DFT (r2SCAN) gives ordered ZnTe₀.₂₅S₀.₂₅Se₀.₅ [#156] ((0001) in-plane biaxial strain of -2%) a calculated smallest valence-to-conduction band gap at the same k-point of 0.768 eV.
DFT (LDA) predicts that Na$_{3}$TaS$_{4}$ [No. 215] has a calculated smallest valence-to-conduction band gap at the same k-point of 3.278 eV.
MS2 gives a sheet of WMoSe4 a calculated smallest valence-to-conduction band gap at the same k-point of 1.459 eV.
HSEsol gives Ba$_{3}$SrSn$_{4}$O$_{12}$ [No. 25] a calculated smallest valence-to-conduction band gap at the same k-point of 2.808 eV.
DFT (LDA) gives a 2D slab of ZrPtSe$_{2}$Te$_{2}$ a calculated smallest valence-to-conduction band gap at the same k-point of 0.562 eV.
DFT (PBE) predicts that Pb$_{2}$OF$_{5}$ [No. 12] has a calculated smallest valence-to-conduction band gap at the same k-point of 1.528 eV.
PBE+U predicts that otavite (CdCO$_{3}$) has a calculated smallest valence-to-conduction band gap at the same k-point of 3.694 eV.
HSEsol predicts that beta-cristobalite SiO$_{2}$ [No. 227] has a calculated smallest valence-to-conduction band gap at the same k-point of 7.250 eV. In the lab, SiO2 (P42/mnm) shows an optical gap of 8.75 eV (single crystal, 290 K, optical absorption threshold).
DFT (PBEsol) gives ZnSiN$_{2}$ [No. 160] (at 5 GPa) a calculated smallest valence-to-conduction band gap at the same k-point of 0.802 eV.
HSEsol predicts that Mg$_{4}$SSe$_{2}$Te [No. 6] has a calculated smallest valence-to-conduction band gap at the same k-point of 2.812 eV.
DFT (LDA) predicts that HfZrS$_{4}$ [No. 164] ([1-100] axis strained uniaxially by -4.5%) has a calculated smallest valence-to-conduction band gap at the same k-point of 1.079 eV.
hybrid DFT (HSE06) gives RbSrBr$_{2}$I [No. 123] a calculated smallest valence-to-conduction band gap at the same k-point of 4.907 eV.
revPBE predicts that GaAl2Sb2As [P3m1] (remark: doubtful: the gap is so narrow that the bands may be crossed or inverted) has a calculated smallest valence-to-conduction band gap at the same k-point of 0.112 eV.
MS2 predicts that MgAl2ZrO6 [R32] (at 6 GPa) has a calculated smallest valence-to-conduction band gap at the same k-point of 4.090 eV.
hybrid DFT (HSE06) predicts that a sheet of GeSb2S4 has a calculated smallest valence-to-conduction band gap at the same k-point of 0.646 eV.
HSE06@PBE predicts that Hf$_{2}$ZrGeO$_{8}$ [No. 38] has a calculated smallest valence-to-conduction band gap at the same k-point of 4.051 eV.
HSE06@PBE gives cubic BaCl$_{2}$ ([001] axis strained uniaxially by +0.75%) a calculated smallest valence-to-conduction band gap at the same k-point of 6.863 eV.
GW (G0W0@PBE) predicts that GaN (+2.4% equibiaxial strain in (11-20)) has a calculated smallest valence-to-conduction band gap at the same k-point of 2.373 eV. When unstrained GaN (hexagonal, P63mc) is measured, the band gap is 3.44 eV (298 K).
hybrid DFT (HSE06) gives PbV$_{2}$O$_{6}$ [No. 62] ([001], [010] shear strain component = +2.4%) a calculated smallest valence-to-conduction band gap at the same k-point of 3.257 eV. Experiment gives unstrained PbV2O6 (Pnma) a band gap of 2.6 eV.
HSE06@PBE predicts that monoclinic InGaO$_{3}$ (+3% equibiaxial strain in (001)) has a calculated smallest valence-to-conduction band gap at the same k-point of 2.923 eV. Measurements on unstrained InGaO3 (β-Ga2O3 type, C2/m) find a band gap of 3.3 eV (approximate).
HSE06@PBE predicts that KInSe$_{2}$ [No. 122] (under biaxial strain of +2% in the (001) plane, other dimensions fixed) has a calculated smallest valence-to-conduction band gap at the same k-point of 1.985 eV. In experiments on KInSe2 (C2/c), the optical gap is 2.71 eV (at an unstated temperature, from a Tauc plot of absorption, on a film).
rSCAN gives SbGaN$_{2}$ [No. 156] a calculated smallest valence-to-conduction band gap at the same k-point of 0.758 eV.
GW (G0W0@PBE) gives KSrCO$_{3}$F [No. 187] a calculated smallest valence-to-conduction band gap at the same k-point of 6.801 eV. In the lab, it shows an optical gap of 6.36 eV (single crystal, UV transmission cut-off wavelength).
RPBE gives a 2D slab of Sb$_{2}$SeTe$_{2}$ a calculated smallest valence-to-conduction band gap at the same k-point of 0.956 eV.